Simulation summary

- In6Ti6PN2 (C2/m, no. 12): PET-OMAD-S (machine-learned potential) volume 17.2 Å³/atom
- Al5W (P6_322, no. 182), ruthenium incorporated on the tungsten sublattice, 1 out of 6: DFT-PBEsol density of states within about 0.4 eV of the Fermi level 0.227 states/eV per atom
- In4N2AsSb (Pmm2, no. 25): r²SCAN+SOC density of states within about 0.4 eV of the Fermi level 0.188 states/eV per atom
- Zn2AgAu2Ca (P-3m1, no. 164): r²SCAN+D3(BJ)-ATM density of states within about 0.4 eV of the Fermi level 0.347 states/eV per atom
- Ni3La4O8 (I4/mmm, no. 139): DFT-r2SCAN lattice constant a 3.932 Å, lattice constant c 26.30 Å [expt.: a = 3.971, c = 26.106 Å (diffraction)]
- chalcopyrite-type CuPN2, chromium incorporated on the phosphorus sublattice, 1 out of 8: BLYP (remark: doubtful) computed widest gap near the Fermi level 0.220 eV
- Pd4W(001) slab (I4/m, no. 87), 7.6-Å-thick slab: DFT-r2SCAN work function 4.86 eV
- MnLiO4 (Cmcm, no. 63), sodium incorporated on the lithium sublattice, 1 out of 8: r²SCAN+rVV10 substitution energy 0.34 eV